{"formula": "La3TiAl2O9", "sg": "#123", "case": "+2% [110] uniaxial strain", "xc": "PBE", "lattice constant a [Å]": 3.895, "lattice constant c [Å]": 11.53, "density [g/cm³]": 6.293, "mean distance to the nearest neighbour [Å]": 2.074, "shortest distance from La to its first shell of neighbours [Å]": 2.707, "longest distance from La to its first shell of neighbours [Å]": 2.788}
{"formula": "MgCl2", "sg": "#136", "case": "-2% (001) biaxial strain", "xc": "PBEsol", "calculated band gap [eV]": 4.43, "measured": "unstrained MgCl2 (R-3m): band gap 7.5 eV (estimated from Cl K X-ray emission and absorption spectra)"}
{"formula": "Zr3Sn3N8", "sg": "#166", "xc": "PBEsol", "density [g/cm³]": 6.574, "mean distance to the nearest neighbour [Å]": 2.111, "lattice constant a [Å]": 6.405, "lattice constant c [Å]": 15.82, "mean distance from the Sn site to its 6 nearest neighbours [Å]": 2.203}
{"formula": "TaWMoS6", "sg": "#156", "xc": "r2SCAN", "calculated band gap [eV]": 0.00}
{"formula": "Sn3C2Ge", "sg": "#36", "xc": "TPSS", "calculated band gap [eV]": 0.00}
{"formula": "ScCl3", "sg": "#148", "case": "+4.5% (0001) biaxial strain", "xc": "PBE+D3(BJ)", "lowest optical phonon at the zone centre (negative if imaginary) [cm⁻¹]": 71.97}
{"formula": "LaBiGa2O6", "sg": "#155", "xc": "RPBE", "formation energy [eV per atom]": -1.92}
{"formula": "CaGa2", "sg": "#194", "case": "-1% (0001) biaxial strain", "xc": "PBEsol", "lowest optical phonon at the zone centre (negative if imaginary) [cm⁻¹]": 107.9}